Computed values

[PET-OMat-S (machine-learned potential)] Li2S (dilithium sulfide) (Fm-3m, no. 225) (remark: without LO-TO splitting): highest zone-center phonon = 374 cm-1 [expt.: highest zone-centre phonon = 373 cm⁻¹ (powder, Raman spectroscopy)]
[Tersoff (force field)] ordered Si0.5Ge0.5 (Cm, no. 8), under 1.5 GPa (remark: without LO-TO splitting): highest zone-center phonon = 522 cm-1 [expt.: Si0.5Ge0.5 (diamond-type random alloy, Fd-3m): highest zone-centre phonon = 490 cm⁻¹ (film, 300 K, Raman scattering)]
[r²SCAN] InGa2N3 (I-4m2), +2% uniaxial strain along [001] (remark: without LO-TO splitting): highest zone-center phonon = 662 cm-1
[PET-OMAD-S (machine-learned potential)] rutile iridium(IV) oxide, ε = +2% along [001], all other strain components zero (remark: without LO-TO splitting): highest zone-center phonon = 749 cm-1 [expt.: unstrained IrO2 (rutile, P42/mnm): highest zone-centre phonon = 752 cm⁻¹ (A1g, highest of Raman-active modes only, Raman scattering)]
[PET-OMat-S (machine-learned potential)] CaMg4Sc (P-6m2, no. 187) (remark: without LO-TO splitting): highest zone-center phonon = 330 cm-1
[GGA-PBE] ordered AlP0.6As0.4 (I-4m2, no. 119) (remark: without LO-TO splitting): highest zone-center phonon = 445 cm-1
[r²SCAN] AlSb (F-43m), -1.6% uniaxial strain along [110] (remark: without LO-TO splitting): highest zone-center phonon = 318 cm-1 [expt.: unstrained AlSb (F-43m): highest zone-centre phonon = 319 cm⁻¹ (infrared reststrahlen reflectivity)]
[RPBE] CoPtSn4 (P4/mmm) (remark: without LO-TO splitting): highest zone-center phonon = 172 cm-1
[MACE-MPA-0 (machine-learned potential)] Al2BaO6Sn (R3, no. 146) (remark: without LO-TO splitting): highest zone-center phonon = 678 cm-1
[SevenNet-l3i5 (machine-learned potential)] rock-salt zirconium(III) nitride (Fm-3m, no. 225), uniaxially strained by -2.4% along [001] (remark: without LO-TO splitting): highest zone-center phonon = 506 cm-1
[GGA-PBEsol] cubic aluminium nitride (F-43m, no. 216) (remark: without LO-TO splitting): highest zone-center phonon = 652 cm-1 [expt.: AlN (F-43m): highest zone-centre phonon = 646 cm⁻¹ (film, infrared spectroscopic ellipsometry)]
[MACE-MPA-0 (machine-learned potential)] CGe2Pb (R3m, no. 160) (remark: without LO-TO splitting): highest zone-center phonon = 482 cm-1
[SevenNet-l3i5 (machine-learned potential)] ordered Mg0.4Zn0.6O (R3m, no. 160) (remark: without LO-TO splitting): highest zone-center phonon = 581 cm-1
[PET-OMAD-S (machine-learned potential)] AlIn2NSb2 (Imm2, no. 44) (remark: without LO-TO splitting): highest zone-center phonon = 776 cm-1
[PET-OMat-S (machine-learned potential)] IrCuSbAs (P3m1) (remark: without LO-TO splitting): highest zone-center phonon = 220 cm-1
[PET-OMat-S (machine-learned potential)] Ba2FeMnO6 (P4/mmm, no. 123) (remark: without LO-TO splitting): highest zone-center phonon = 425 cm-1